Q: What does MS2 give for GeSiO4 (P2_1, #4)?
A: The conduction-band effective mass is 0.57 mₑ.

Task: estimate the SevenNet-0 (machine-learned potential) result for AlY2N3 (P6_3mc, #186).
Answer: elastic modulus C44 40.26 GPa

Q: What does r2SCAN give for Li2GeWSe6 (R3)?
A: The calculated band gap Eg is 0.0 eV.

Q: What does PBEsol give for cubic SrTiO3 (Pm-3m) (at 7.5 GPa) (remark: doubtful)?
A: The hole effective mass mh* harmonically averaged over directions is 1.078 mₑ.

Task: estimate the PBEsol result for ScPb2SbO6 (P4/mmm) (-3% uniaxial strain along [110]).
Answer: mean strain normal to the load axis 0.779 %

Measurements on SnSe (Fm-3m) find a volume of 27.27 Å³/atom (diffraction).
Q: What does r2SCAN give for rock-salt SnSe (Fm-3m)?
A: The cell volume per atom is 27 A^3/atom.

Q: What does TPSS give for a sheet of MoO3?
A: The electron affinity (EA) is 6.6 eV.

Task: estimate the PBEsol result for L10 iron palladium (pressurized to 1.5 GPa).
Answer: density ρ 10.30 g/cm3, mean NN distance 2.639 Å and minimum nearest-neighbour distance for Pd 2.639 Å

In the lab, SnO2 (P42/mnm) at ambient pressure shows a band gap of 3.5 eV (approximate).
Task: estimate the PBE result for rutile tin dioxide (P4_2/mnm, #136) (pressurized to 5 GPa).
Answer: calculated minimum direct energy gap 0.951 eV

Task: estimate the HSE06 result for InBNP (P3m1).
Answer: calculated band gap Eg 0.6 eV

Q: What does PET-MAD-S 1.6 (machine-learned potential) give for Na3BaLuSe4 (P-43m) (+1.5% uniaxial strain along [001], other dimensions held)?
A: The E(ε) − E(0) is 0.966 meV/atom and the axial stress under uniaxial loading (tensile positive) is 0.620 GPa.

Experimentally, CsPbCl3 (Pm-3m) has a volume of 35.22 Å³/atom (diffraction).
Q: What does PET-OMAD-S+D3(BJ) (machine-learned potential) give for cesium lead chloride (Pnma, #62)?
A: The cell volume per atom is 31 A^3/atom.

Task: estimate the revPBE result for Nb5TaN6 (P-62m, #189) (-1.6% (0001) biaxial strain).
Answer: cell volume per atom 11 A^3/atom

Q: What does r2SCAN give for Si2GeSn (R3m, #160) (under uniaxial strain of +2.4% in the [1-100] direction)?
A: The mean strain normal to the load axis is -0.454 %.

Task: estimate the PBEsol result for Co6MoW (P-6m2, #187).
Answer: density of states within about 0.2 eV of the Fermi energy 0.785 states/eV per atom, DOS spin polarization near EF -6.47 % and largest single-site spin moment (m_max) 0.308 Bohr magnetons

Task: estimate the Stillinger-Weber (force field) result for Cd2SSe (P3m1, #156) (-3% (0001) biaxial strain).
Answer: cell volume per atom 25 A^3/atom

Task: estimate the PBE result for Sc2CS (R3m, #160).
Answer: lowest zone-center optical phonon frequency (negative if imaginary) 47.74 cm^-1

Task: estimate the MACE-MPA-0+D3(BJ) (machine-learned potential) result for MgCdZn2O4 (Amm2).
Answer: lowest zone-center optical phonon frequency (negative if imaginary) 38.59 cm^-1

Task: estimate the PET-MAD-S 1.6+D3(BJ) (machine-learned potential) result for Al2YLaO6 (R32, #155) (under uniaxial strain of +1.2% in the [11-20] direction).
Answer: cell volume per atom 10 A^3/atom

Q: What does PBEsol give for a sheet of NbWS2Se2?
A: The electron work function is 5.7 eV.

In the lab, unstrained TaTe2 (C2/m) shows a volume of 26.32 Å³/atom (diffraction).
Task: estimate the PBE+D3(BJ) result for TaTe2 (R-3m) (+1.5% uniaxial strain along [11-20]).
Answer: cell volume per atom 26 A^3/atom

Task: estimate the PBEsol result for NiMg3Si2O8 (Pmc2_1, #26) (remark: doubtful).
Answer: conduction-band effective mass 4.75 mₑ

Task: estimate the PBE result for AgCuO (Cmme) (+3.6% uniaxial strain along [001], other dimensions held) (remark: without LO-TO splitting).
Answer: highest-frequency Γ mode without LO–TO splitting 630 cm^-1

Task: estimate the PBEsol result for In2AlGaO6 (Cm) (+3% biaxial strain in the (100) plane).
Answer: a 11.82 Å, unit-cell parameter b 3.263 Å, length of lattice vector c 6.144 Å, density ρ 5.984 g/cm3, mean NN distance 1.928 Å and shortest Ga nearest-neighbour distance 1.868 Å

Task: estimate the RPBE result for CdY2Se4 (P3m1, #156) (ordering with P3m1 symmetry, 50% of pairs unlike) (remark: doubtful: it includes the strain energy of another functional's geometry).
Answer: total energy with respect to the P-6m2-ordered phase 45.97 meV/atom

Q: What does PBEsol give for lanthanum lutetium oxide (P3m1, #156) (+2% (0001) biaxial strain)?
A: The lowest zone-center optical phonon frequency (negative if imaginary) is 98.14 cm^-1, the average high-frequency dielectric constant is 4.795, the mean long-wavelength refractive index is 2.190 and the birefringence (ne − no) is -0.020.

Task: estimate the PET-OMat-S (machine-learned potential) result for AlMn2Sb (P2_1, #4) (+1.6% (100) biaxial strain).
Answer: E(ε) − E(0) 4.640 meV/atom and half-trace of the in-plane stress tensor (compression negative) 2.870 GPa

Task: estimate the LDA result for TaWSi4 (Cmmm).
Answer: density of states within about 0.2 eV of the Fermi energy 0.235 states/eV per atom

Q: What does LDA give for AlIn2As2Sb (Imm2, #44) (under uniaxial strain of -2% in the [001] direction)?
A: The maximum first-shell bond length around arsenic is 2.623 Å and the mean strain normal to the load axis is 0.713 %.

Task: estimate the PET-MAD-S 1.6 (machine-learned potential) result for Mg2SSe (P-4m2, #115).
Answer: lowest zone-center optical phonon frequency (negative if imaginary) 109.6 cm^-1

Task: estimate the EAM (force field) result for D019 trititanium aluminide (remark: without LO-TO splitting).
Answer: highest-frequency Γ mode without LO–TO splitting 370 cm^-1

Task: estimate the r2SCANh result for Mg3CdZn4O8 (Pm) (+1% uniaxial strain along [001]).
Answer: calculated minimum direct energy gap 2.207 eV